Calculated properties

Au2YMg2 [I4/mmm, No. 139]; GGA-PBEsol; volume 21 Å³ per atom
HfBi2SrO6 [R3, No. 146], P = 3 GPa; GGA-PBEsol; volume 15 Å³ per atom
Y2SiS [I41/amd]; DFT-LDA; volume 22 Å³ per atom
GaAl3PSb3 [Amm2, No. 38]; MACE-MPA-0 (machine-learned potential); volume 27 Å³ per atom
ZrTlLiF6 [P312, No. 149], +1.5% isotropic strain within the (0001) plane; MACE-MPA-0 (machine-learned potential); volume 19 Å³ per atom
CsSiH2 [C2]; optB88-vdW; volume 26 Å³ per atom
B2 CoAl [Pm-3m]; EAM (force field); volume 13 Å³ per atom
TiVSi2 [Pmc21]; PET-OMat-S (machine-learned potential); volume 14 Å³ per atom
SrScAlTeSe3 [Aem2]; GGA-PBEsol; volume 28 Å³ per atom
GdPd2In [Immm]; PET-OMat-S (machine-learned potential); volume 20 Å³ per atom; vs lab value: GdPd2In (Fm-3m): volume 19.27 Å³/atom (diffraction)
MgZr3 [I4/mmm], -1.5% biaxial strain in the (001) plane; PET-MAD-S 1.6 (machine-learned potential); volume 23 Å³ per atom
MnK2I5Br [I4mm, No. 107]; HSE; volume 39 Å³ per atom
AlGaIn3As5 [R3m, No. 160]; GGA-PBEsol; volume 26 Å³ per atom
Mn2Fe2HfZrSi4 [C222]; r²SCAN; volume 14 Å³ per atom
AlCuPtIr [Pmmm, No. 47]; r²SCAN; volume 13 Å³ per atom
Al3MnTiHf2 [P6mm, No. 183], -2% axial strain in the [11-20] direction; MACE-MPA-0 (machine-learned potential); volume 17 Å³ per atom